First-principles data

Formula; System; Theory; Calculated maximum gap around the Fermi energy [eV]; Calculated E_LUMO − E_HOMO [eV]; measured
trirutile-type magnesium ditantalate; Re atom occupying a Ta lattice site (Re_Ta), on 1 of 8 sublattice sites; DFT-r2SCAN; 1.298; 0.232; MgTa2O6 (P42/mnm): optical gap 4.28 eV (at an unstated temperature, from the absorption edge in transmission, on a single crystal)